Computed values

tetragonal Sc₇BiO₄S₈ (I4mm) by PBEsol (remark: doubtful: the average over energy may be far from the value at the Fermi level itself, and can even change the other way) => mean density of states in a window of roughly ±0.4 eV centred on EF 0.159 states/eV per atom
cubic perovskite barium bismuth oxide, P = 6 GPa by TM (remark: doubtful: the cells may differ in a second way, such as a distortion that only some of them made, so their differences needn't come from the stated change) => mean density of states in a window of roughly ±0.4 eV centred on EF 0.139 states/eV per atom
mu-Nb6Co7 (R-3m), +2% uniaxial strain along [0001] by vdW-DF2 => mean density of states in a window of roughly ±0.4 eV centred on EF 1.307 states/eV per atom, largest on-site spin moment 0.000 Bohr magnetons
hexagonal Mn₅Si₃ (P6₃/mcm), +1% equibiaxial strain in (0001), other strain components zero by r2SCAN (remark: doubtful: the average over energy may be far from the value at the Fermi level itself, and can even change the other way) => mean density of states in a window of roughly ±0.4 eV centred on EF 0.958 states/eV per atom
orthorhombic Lu₆Zn₄CdSi (Cmmm), at the lattice parameters of Sc₆Zn₄CdSi by r2SCAN => mean density of states in a window of roughly ±0.4 eV centred on EF 0.545 states/eV per atom, isotropic shear modulus μ (Hill approximation) 53.58 GPa, VRH Young's modulus 139.3 GPa, Poisson's ratio (Voigt–Reuss–Hill average) 0.300, isotropic aggregate VP 4.191 km s⁻¹, S-wave velocity of the polycrystalline material 2.241 km s⁻¹
orthorhombic Ni₅Si (Cmmm), non-spin-polarized by LAK => mean density of states in a window of roughly ±0.4 eV centred on EF 1.118 states/eV per atom
monoclinic PdCrSe₄ (P2/m), ferromagnetically ordered by rev-vdW-DF2 => mean density of states in a window of roughly ±0.4 eV centred on EF 0.477 states/eV per atom, near-EF spin polarization 33.55 %, largest on-site spin moment 2.603 Bohr magnetons
monoclinic Ir₂Ga₅ (C2/c), -3% strain applied along the [010] axis by r2SCAN+SOC => mean density of states in a window of roughly ±0.4 eV centred on EF 0.174 states/eV per atom
triclinic Hf₄CN₂ (P1), P1 atomic arrangement with 75% mixed pairs by HISS => mean density of states in a window of roughly ±0.4 eV centred on EF 0.228 states/eV per atom
monoclinic Sn₅Se₆ (C2/m) by OFR2 => mean density of states in a window of roughly ±0.4 eV centred on EF 0.412 states/eV per atom
orthorhombic Nb₂WVS₈ (Cmmm) by HSE06 => mean density of states in a window of roughly ±0.4 eV centred on EF 0.368 states/eV per atom, near-EF spin polarization -12.10 %, largest on-site spin moment 1.818 Bohr magnetons
orthorhombic Y₈P₄TeSe₃ (Imm2) by PBEsol => mean density of states in a window of roughly ±0.4 eV centred on EF 0.359 states/eV per atom
Ti6SiGe5 (C2) by PBEsol => mean density of states in a window of roughly ±0.4 eV centred on EF 0.505 states/eV per atom
monoclinic ZrW₂MoSe₃S₅ (Pm), uniaxial strain ∥ [100]: +1%, transverse dimensions constant by GAM => mean density of states in a window of roughly ±0.4 eV centred on EF 0.297 states/eV per atom
monoclinic Hf₂NbSnS₈ (P2/m), +1% strain applied along the [001] axis by HSE06+D3(BJ) => mean density of states in a window of roughly ±0.4 eV centred on EF 0.180 states/eV per atom, energy difference ΔE with respect to the unstrained lattice 0.907 meV/atom, σ_uniaxial (tensile > 0) 1.337 GPa
monoclinic Y₃Sc₃AsTe₅ (Cm) by LDA => mean density of states in a window of roughly ±0.4 eV centred on EF 0.542 states/eV per atom
monoclinic CuV₃O₈ (C2/m), (010)-plane biaxial strain: -0.5% by PBEsol => mean density of states in a window of roughly ±0.4 eV centred on EF 0.362 states/eV per atom, largest on-site spin moment 0.188 Bohr magnetons
orthorhombic VSnS₃Se (Ima2), (001)-plane biaxial strain: -2% by HSE06 => mean density of states in a window of roughly ±0.4 eV centred on EF 0.207 states/eV per atom, near-EF spin polarization 65.14 %, largest on-site spin moment 1.158 Bohr magnetons
hexagonal NdRh₆Ge₄ (P6̄m2), P = 16 GPa by BLYP => mean density of states in a window of roughly ±0.4 eV centred on EF 0.384 states/eV per atom
Co (Fm-3m), spins up-up-down-down by optB88-vdW+SOC => mean density of states in a window of roughly ±0.4 eV centred on EF 2.343 states/eV per atom, largest on-site spin moment 0.000 Bohr magnetons, E − E(parallel-spin start) 121.9 meV per Co atom; vs experimental value: Co (cubic close-packed (fcc), nanocrystalline, Fm-3m): ordered moment 1.8 μB (film, 21.6 nm, for Co, 300 K, SQUID magnetometry)
rhombohedral RuCoNi₂Si₈ (R3̄m), P = 6 GPa by HISS => mean density of states in a window of roughly ±0.4 eV centred on EF 0.184 states/eV per atom
Pd8SbP2 (C2/m), +0.75% biaxial strain in the (100) plane by r2SCAN => mean density of states in a window of roughly ±0.4 eV centred on EF 0.375 states/eV per atom, energy difference ΔE with respect to the unstrained lattice 1.357 meV/atom, average in-plane stress (σxx + σyy)/2 (tensile > 0) 1.812 GPa
CrTiN2 (Pm), on the lattice of CrWN2 by PBEsol => mean density of states in a window of roughly ±0.4 eV centred on EF 0.542 states/eV per atom, largest on-site spin moment 1.988 Bohr magnetons
triclinic MoW₃Rh₈ (P1̄) by HSE06 => mean density of states in a window of roughly ±0.4 eV centred on EF 0.532 states/eV per atom